Calculated properties

* antifluorite dilithium oxide, uniaxial strain ε = +1.5% along [001]: BLYP (remark: without LO-TO splitting) top zone-centre optical mode 513 cm^-1 [experiment: unstrained Li2O (antifluorite, Fm-3m): highest zone-centre phonon 520 cm⁻¹ (powder, Raman spectroscopy)]